Calculated properties

We ran DFT-PBE on MoSiC2 [P3m1] (P3m1 atomic arrangement with 25% mixed pairs) and found that its volume is 11.6 Å³/atom.
When FeSbO4 [F222] is calculated with DFT-PBEsol, the volume is 12.4 Å³/atom.
When rhombohedral Sb [R-3m] (+1% biaxial strain in the (0001) plane) is calculated with DFT-PBEsol, the volume is 30.1 Å³/atom. When unstrained Sb (R-3m) is measured, the volume is 30.14 Å³/atom (diffraction).
When In3GaP2As2 [Cm] (-1% biaxial strain in the (001) plane) is calculated with PET-MAD-S 1.6 (machine-learned potential), the volume is 25.3 Å³/atom.
When MoRu4 [P-6m2] (+2% biaxial strain in the (0001) plane) is calculated with DFT-PBEsol, the volume is 14.1 Å³/atom.
When MgCdZnO3 [P3m1] (+1% (0001) biaxial strain) is calculated with DFT-PBEsol, the volume is 13.3 Å³/atom.
We ran DFT-PBEsol on Pt3NiTi2Si2 [Pm] and found that its volume is 14.4 Å³/atom.
We ran revPBE+D3 on ordered Cd0.5Zn0.5O [P-4m2] and found that its volume is 14.6 Å³/atom.